DFT results

DFT-PBEsol predicts that SnCd$_{4}$SeTe$_{4}$ (R3m) has an E$_{form}$ of -0.31 eV per atom.
hybrid DFT (HSE06) predicts that Sr$_{4}$GeTeI$_{2}$ (P2/m) has a calculated band gap of 0.72 eV.
MS2 predicts that Ca$_{4}$PdZn (P4/mmm) has a calculated band gap of 0.00 eV.
PET-OMAD-S (machine-learned potential) predicts that NaH (Fm-3m) has a volume per atom of 13.8 A^3/atom. In experiments on it, the volume is 14.53 Å³/atom (diffraction).
MACE-MPA-0 (machine-learned potential) gives Ta$_{4}$AlGa$_{3}$B$_{4}$ (Cm) a VRH shear modulus G of 97.98 GPa, a VRH-averaged elastic modulus E of 252.9 GPa, a frequency of the highest optical mode at Γ in the computed cell of 741.9 cm^-1, an E$_{mix}$ (ref. TaAlB and TaGaB, both Cmcm) of -0.702 meV per atom, a ν$_{VRH}$ of 0.290 and a speed of sound (longitudinal, polycrystalline) of 5.498 km/s.
hybrid DFT (HSE06) predicts that Ca2Pt3Cu (R-3m) has a lowest Γ-point phonon frequency excluding acoustic modes (imaginary reported as negative) of 56.19 cm^-1.
DFT-PBEsol gives SrCa2PbTe2Se2 (P2/m) an electron band mass of 0.36 m_e.
hybrid DFT (HSE06) gives Sn$_{3}$Pb$_{3}$S$_{2}$Se$_{4}$ (C2) (+1% biaxial strain in the (010) plane, other dimensions held) a calculated band gap of 0.42 eV.
hybrid DFT (HSE06) predicts that Li8SF6 (R-3) has a calculated band gap of 6.25 eV.
hybrid DFT (HSE06) gives hcp Ru (P63/mmc) (+3% uniaxial strain along [11-20], other dimensions held) a calculated band gap of 0.00 eV. In experiments on unstrained Ru (P63/mmc), the band gap is 0 eV (a metal, no gap).
PET-OMat-S (machine-learned potential) gives PtPdCo$_{3}$Ni (R3m) a Debye temperature from elastic wave velocities of 348.7 K.
hybrid DFT (HSE06) predicts that MgWS$_{4}$ (P2/c) has an E$_{form}$ of -0.65 eV per atom.
r2SCAN+D3(BJ)-ATM gives FrYSe$_{2}$ (R$\bar{3}$m) (remark: without LO-TO splitting) an ω$_{max}$(Γ) of 205 cm^-1.
MACE-MPA-0 (machine-learned potential) gives AgZn$_{3}$InSe$_{5}$ (P1) a VRH shear modulus G of 18.41 GPa, a VRH-averaged elastic modulus E of 49.16 GPa, a ν$_{VRH}$ of 0.335, a speed of sound (longitudinal, polycrystalline) of 3.763 km/s, a transverse sound velocity v$_{t}$ of the polycrystalline aggregate of 1.874 km/s and a Debye temperature from elastic wave velocities of 211.9 K.
hybrid DFT (HSE06) predicts that CuZnHgBS$_{4}$ (I$\bar{4}$) has a theoretical density of 5.402 g/cm3, a mean nearest-neighbour distance of 2.115 angstrom, a cell length a of 5.376 angstrom, a unit-cell edge length c of 9.966 angstrom, an average distance between Hg and its 4 nearest neighbours of 2.565 angstrom and an average distance between Zn and its 4 nearest neighbours of 2.348 angstrom.
PET-OMAD-S (machine-learned potential) predicts that CsVN2 (Fd-3m) has a frequency of the highest optical mode at Γ in the computed cell of 1037 cm^-1.
DFT (r2SCAN) gives Au6In (C2/m) a volume per atom of 18.0 A^3/atom.
MACE-MPA-0 (machine-learned potential) gives Ag$_{2}$CdSiSe$_{2}$Te$_{2}$ (C2) a Debye temperature from elastic wave velocities of 164.4 K.
hybrid DFT (HSE06) predicts that MgCdGe$_{2}$As$_{4}$ (I$\bar{4}$) (+1% uniaxial strain along [100]) (remark: without LO-TO splitting) has an ω$_{max}$(Γ) of 293 cm^-1.
DFT-PBEsol predicts that Ta$_{3}$CN$_{2}$ (P$\bar{6}$2m) has a volume per atom of 10.8 A^3/atom.
DFT (LDA) predicts that Al$_{2}$PSb (C2/m) (on the lattice of Ga2PSb) has a DOS within ~0.2 eV of E$_{F}$ of 0.375 states/eV per atom and a ⟨v$_{F}$⟩ of 8.675 10⁵ m/s.
WC predicts that Ti$_{3}$RhPt$_{2}$ (P4/mmm) has a DOS within ~0.2 eV of E$_{F}$ of 1.102 states/eV per atom.
GAM gives Ca$_{3}$AsBrCl$_{2}$ (P4/mmm) (remark: doubtful) a birefringence (n$_{e}$ − n$_{o}$) of -0.058.
HSE06+D3 gives Se$_{2}$S (C2) (-0.5% biaxial strain in the (010) plane) a calculated band gap of 2.46 eV.